| crystal | symmetry | case | expt. | theory | remark | result |
|---|---|---|---|---|---|---|
| monoclinic ordered Sn0.125Si0.875 | Pm, no. 6 | - | - | PET-OMat-S (machine-learned potential) | - | volume 22.1 Å3/atom |
| rhombohedral Cd2Al2O5 | R3m, no. 160 | - | - | PBEsol | - | modulus of rigidity (Hill average) 34.51 GPa; aggregate Young's modulus Y (VRH) 96.31 GPa; second-order elastic constant C11 189.1 GPa; second-order elastic constant C12 133.6 GPa; second-order elastic constant C13 108.3 GPa |
| tetragonal TiTaNbC3 | P4mm, no. 99 | on the lattice of VTaNbC3 | - | r2SCAN | - | intrinsic resistivity at 300 K 19.8 μΩ·cm |
| tetragonal Ta2Nb5 | I4/mmm, no. 139 | - | - | HSE06 | - | formation energy 0.00 eV per atom |
| monoclinic Re2MoS5Te | Cm, no. 8 | - | - | BEEF-vdW | - | formation energy -0.42 eV per atom |
| monoclinic CuNiO2 | C2/m, no. 12 | -1% biaxial strain in the (001) plane | CuNiO2 (phase not stated): band gap = 2.4 eV (sol-gel film, grain size 115 nm) | r2SCAN+rVV10 | doubtful | theoretical bandgap 0.31 eV |
| rhombohedral Ag6P2O6SeS | R3, no. 146 | - | - | PBEsol | without LO-TO splitting | ω_max(Γ) 1026 cm-1 |
| monoclinic ordered Mo2.5W0.5Pt | C2/m, no. 12 | - | - | RPA@r2SCAN | - | formation energy -0.01 eV per atom |
| trigonal CoPd2Al3 | P-3m1, no. 164 | - | - | LDA (VWN) | doubtful: it includes the strain energy of another functional's geometry | mixing enthalpy with respect to Pm-3m PdAl and Pm-3m CoAl 69.17 meV/atom |
| D1a WNi4 | - | - | a = 5.74, c = 3.56 Å (D1a) | r2SCAN | - | a-axis lattice constant 5.684 Å; cell parameter along the c axis 3.515 Å; D_calc 12.24 g/cm³; mean NN distance 2.509 Å |
| rhombohedral LaAuCo2 | R3m, no. 160 | - | - | HSE06 | doubtful: it relaxed to a cell whose proportions differ from the given one's by over 8% | frequency of the lowest Γ-point optical mode (negative values denote imaginary frequencies) 75.43 cm-1 |
| orthorhombic Ta4CN3 | Pmm2, no. 25 | - | - | PBEsol | - | frequency of the lowest Γ-point optical mode (negative values denote imaginary frequencies) 158.4 cm-1; electron-phonon coupling constant λ 0.271; electron mean free path at 300 K 7.101 nm |
| Na3AgTe | P63/m | - | - | HSE06 | - | theoretical bandgap 0.00 eV |
| monoclinic KNaYScSe4 | P2/m, no. 10 | - | - | PET-OMAD-S (machine-learned potential) | - | modulus of rigidity (Hill average) 24.35 GPa; aggregate Young's modulus Y (VRH) 60.86 GPa; Poisson's ratio (Hill) 0.250; longitudinal acoustic velocity (polycrystalline average) 4.195 km/s; S-wave velocity of the polycrystalline material 2.423 km/s; Debye temperature from elastic constants 271.7 K |
| orthorhombic RhPtAl2 | Pmmm, no. 47 | - | - | mBEEF | - | volume 13.5 Å3/atom |
| stannite Cu2ZnSiS4 | I-42m, no. 121 | - | Cu2ZnSiS4 (Pmn21): volume = 18.26 Å³/atom (296 K, diffraction) | PBEsol | - | volume 17.5 Å3/atom |
| hexagonal Ru5Ir | P-62m, no. 189 | - | - | r2SCAN | - | directionally averaged bare plasma frequency 7.741 eV; in-plane Drude plasma frequency 7.403 eV; ωp ∥ c 8.376 eV; direction-averaged ρλ 5.266 10⁻¹⁶ Ω m²; ρ0λ within the basal plane 5.696 10⁻¹⁶ Ω m²; product of resistivity and electron mean free path along the c direction 4.575 10⁻¹⁶ Ω m² |
| Nb6Mo4CoRu | I4/mmm | - | - | PET-OMat-S (machine-learned potential) | - | volume 16.5 Å3/atom |
| alpha-Mg2C3 | - | -3.6% biaxial strain in the (001) plane | - | PBEsol | - | volume 12.0 Å3/atom |
| orthorhombic Rb2Na2Mg3ZnAs4 | Fmm2, no. 42 | - | - | rev-vdW-DF2 | doubtful: it includes the strain energy of another functional's geometry | mixing enthalpy with respect to P4mm RbNaMg2As2 and P4mm RbNaZn2As2 0.638 meV/atom |
| hexagonal Ba2Zn2SiGe | P-6m2, no. 187 | - | - | r2SCAN | doubtful | intrinsic resistivity at 300 K 64.7 μΩ·cm |
| monoclinic Cu2GeS3 | - | +0.5% biaxial strain in the (010) plane | - | PET-OMat-S (machine-learned potential) | without LO-TO splitting | ω_max(Γ) 371 cm-1 |
| orthorhombic Au4PdSn3 | Pmm2, no. 25 | - | - | optPBE-vdW | - | volume 22.8 Å3/atom |
| rhombohedral HgSiF6 | R-3, no. 148 | - | - | r2SCAN+rVV10 | - | volume 12.0 Å3/atom |